Compound; Symmetry; System; Method; Remark; Mean atomic volume [A^3/atom]; observed
monoclinic Co3Ru7Mo2; Pm, #6; -; SevenNet-0 (machine-learned potential); -; 13.5; -
D019 Co3Mo; P63/mmc, #194; -; r2SCAN; -; 11.4; volume = 11.69 Å³/atom (diffraction)
rhombohedral Sn8Si7C; R3m, #160; -; PET-OMat-S (machine-learned potential); -; 26.4; -
tetragonal Sc4As2PSe; P4/mmm, #123; -; PBEsol; -; 19.3; -
tetragonal PdScSb2; P4/nmm, #129; -; SevenNet-l3i5 (machine-learned potential); -; 22.1; -
Y3N2; R-3m; -; PBEsol; -; 18.0; -
hexagonal Ni7Fe2; P-62m, #189; biaxial ε∥ = -2.4%, (10-10) plane; EAM (force field); -; 10.6; -
Cd3Zn2Se4Te; R3m; -; r2SCAN+rVV10; -; 27.1; -
trigonal Re2Mo2S3Te5; P3m1, #156; pressure: 2 GPa; rVV10; -; 22.3; -
tetragonal Ti4O5; I4/m, #87; biaxial ε∥ = +1%, (100) plane; HSE06; -; 10.0; -
cubic Co2ZrEr; Fm-3m, #225; biaxial ε∥ = +3%, (110) plane; PBEsol; -; 16.7; -
orthorhombic Ag2BaSiS3Se; Cmm2, #35; -; r2SCAN; -; 23.9; -
chalcopyrite silver aluminium selenide; -; +0.8% [110] uniaxial strain; WC; -; 24.2; unstrained AgAlSe2 (I-42d): volume = 23.83 Å³/atom (diffraction)
Na2CN2; C2/m; +1% biaxial strain in the (001) plane; PET-OMat-S (machine-learned potential); -; 13.6; -
orthorhombic Pd5Hf; Cmmm, #65; -; PBEsol; -; 15.2; -
tetragonal titanium digermanide; I4/mmm, #139; -; HSE06; -; 15.9; TiGe2 (Fddd): volume = 15.97 Å³/atom (diffraction)
monoclinic PdRuCo2; P21/m, #11; -; PET-OMat-S (machine-learned potential); -; 12.9; -
CoNi8CuSn2; P3m1; -; HISS; doubtful: the cell isn't fully relaxed; 12.6; -
monoclinic BeCd3S2Te2; Pm, #6; biaxial ε∥ = +1.5%, (001) plane; HSE06; -; 27.4; -
monoclinic Cu4Sb4Se3STe4; Pm, #6; -; r2SCAN+D3(BJ); -; 25.1; -
tetragonal Al4Pd5Y; P4/mmm, #123; -1.5% [100] uniaxial strain; r2SCAN; -; 15.4; -
monoclinic Ta2VTiHfC5; Pm, #6; biaxial ε∥ = +1.6%, (001) plane; r2SCAN; -; 11.0; -
tetragonal yttrium platinum borocarbide; I4/mmm, #139; +2% [001] uniaxial strain; HSE06; -; 12.9; -
hexagonal C40 titanium disilicide; -; biaxial ε∥ = +1%, (10-10) plane; HISS; -; 13.9; unstrained TiSi2 (Fddd): volume = 14.14 Å³/atom (diffraction)
trigonal In4NP3; P3m1, #156; -; PBEsol; -; 22.8; -
Ba2SrCdTe4; Imma; Imma order with 62% unlike pairs; PBEsol; -; 36.8; -
hexagonal lanthanum trifluoride; P63/mmc, #194; -; PBEsol; -; 13.5; volume = 13.70 Å³/atom (diffraction)
orthorhombic PtMn5; Pmmm, #47; -; r2SCAN; -; 11.4; -
monoclinic PtSnTe4; C2/m, #12; -; r2SCAN+rVV10; -; 29.1; -
orthorhombic AlTa5; Cmmm, #65; -; PBEsol; -; 17.3; -
ScRe5; C2/m; -; HSE06; -; 15.2; -
Ti4Ag3Au5; I4mm; I4mm order with 30% unlike pairs; PBEsol; -; 16.7; -